Calculated properties

At the PBE level, YAuGe in #186 shows a volume of 21.2 Å³/atom. As measured, it has a volume of 20.52 Å³/atom (diffraction).